Simulation summary

## Te3W (Cmcm), +1.8% shear strain between [001] and [100]
DFT-HSE06 results
computed electronic band gap: 0.0 eV

## ordered NaIn0.5Ga0.5Se2 (Amm2)
DFT-r2SCAN results
electron band mass: 0.19 mₑ

## Cu6TiY2 (P6/mmm)
r²SCAN+D3(BJ)-ATM+SOC results
computed electronic band gap: 0.0 eV

## L10 iron palladium
DFT-r2SCAN results
density of electronic states g(E) within roughly 0.2 eV on either side of the Fermi level: 0.584 states/eV per atom
average vF: 5.292 10⁵ m/s
near-EF spin polarization: -56.07 %
max. atomic spin moment ms: 3.183 μB
observed: ordered moment 3.01 μB (for Fe, extrapolated from room temperature to 0 K, by neutron diffraction)

## CrGe6NbTa4 (P2/m)
HISS results
density of electronic states g(E) within roughly 0.4 eV on either side of the Fermi level: 0.384 states/eV per atom
near-EF spin polarization: 7.03 %
max. atomic spin moment ms: 3.607 μB

## CoHfMnRh (F-43m), -0.5% uniaxial strain along [001]
DFT-PBEsol results
net magnetic moment μ: 1.2 Bohr magnetons per atom

## barium monogermanide (P-1)
DFT-r2SCAN results
bulk modulus: 30 GPa

## C3H5AuClN (P2_1/m)
HSE06+D3 results
computed electronic band gap: 4.9 eV

## rock-salt burnt lime (Fm-3m)
DD-r²SCANH results
computed lowest direct band-gap energy E_dir: 6.943 eV
observed: smallest direct gap 6.88 eV (NaCl type, single crystal, 2 K, direct gap at X point)

## Magnéli phase O29W10
DFT-HSE06 results
remark: doubtful: the cell isn't fully relaxed
density of electronic states g(E) within roughly 0.4 eV on either side of the Fermi level: 0.087 states/eV per atom

## TaNbSn4 (I422)
TM results
density of electronic states g(E) within roughly 0.2 eV on either side of the Fermi level: 0.588 states/eV per atom

## PdSnU (P6/mmm)
DFT-PBEsol results
Hill-averaged shear modulus GH: 50.97 GPa
Young's modulus (Voigt–Reuss–Hill average): 134.0 GPa
relative energy vs. the P63/mmc polymorph: 164.6 meV atom⁻¹
Voigt-Reuss-Hill Poisson ratio ν_VRH: 0.314
isotropic aggregate VP: 3.827 km s⁻¹
vt (polycrystal): 1.992 km s⁻¹

## BaNiTe2O8 (R-3)
DFT (LDA) results
max. atomic spin moment ms: 1.447 μB

## TlGaSeTe (R3m)
HISS+SOC results
computed electronic band gap: 0.0 eV

## Ba2NiPdSb2 (P-6m2), +2.4% biaxial strain in the (0001) plane, other dimensions held
v2-sregTM results
net magnetic moment μ: 0.1 Bohr magnetons per atom

## Ag2AlTi (P4/mmm)
DFT-HSE06 results
ΔEf: 0.0 eV/atom

## cobalt digermanide (C2/m)
DFT-r2SCAN results
average volume per atom: 14 Å3/atom

## Co2NiTi (P4/mmm)
LAK results
remark: doubtful
density of electronic states g(E) within roughly 0.2 eV on either side of the Fermi level: 0.411 states/eV per atom
average vF: 3.717 10⁵ m/s
near-EF spin polarization: -84.34 %
max. atomic spin moment ms: 1.474 μB

## Ag3Pt (I4/mmm)
DFT-r2SCAN results
bulk modulus: 136 GPa

## Al5Sr2Zn3 (P-4m2), -3% biaxial strain in the (110) plane
DFT-r2SCAN results
average volume per atom: 20 Å3/atom

## CrF6Ni (R-3), -3% biaxial strain in the (0001) plane
DFT (LDA) results
net magnetic moment μ: 0.0 Bohr magnetons per atom

## Ba2O6SeZn (Fm-3m)
HSEsol results
computed lowest direct band-gap energy E_dir: 1.577 eV

## AgCa2Pt3 (R-3m)
DFT-PBEsol results
density of electronic states g(E) within roughly 0.2 eV on either side of the Fermi level: 0.570 states/eV per atom
Hill-averaged shear modulus GH: 55.87 GPa
Young's modulus (Voigt–Reuss–Hill average): 146.3 GPa
elastic constant C11: 225.8 GPa
elastic constant C12: 91.33 GPa
elastic constant C13: 78.58 GPa

## GaTi3 (Cmcm)
DFT-HSE06 results
ΔEf: -0.3 eV/atom

## Ca3Zn (Cmcm)
DFT-r2SCAN results
density of electronic states g(E) within roughly 0.2 eV on either side of the Fermi level: 0.990 states/eV per atom

## Nb2ReSe8W (P-6m2)
DFT-HSE06 results
computed electronic band gap: 0.0 eV

## ReS2SeSnTe (Cm)
DFT-PBEsol results
average volume per atom: 23 Å3/atom

## C4H4Br2 (P-1), on the lattice of C4H4I2
MS-PBEl results
electron band mass: 2.03 mₑ

## Ge3Ni5Pt3Si5 (Cm), at 3 GPa
HISS results
computed electronic band gap: 0.0 eV

## Ru2Al3 (I4/mmm)
HSE03 results
computed electronic band gap: 0.0 eV

## ordered Mg0.2Hg0.2Zn0.6Se (Imm2)
DFT-r2SCAN results
average volume per atom: 25 Å3/atom

## MnNb5 (P4/mmm)
DFT-HSE06 results
computed electronic band gap: 0.0 eV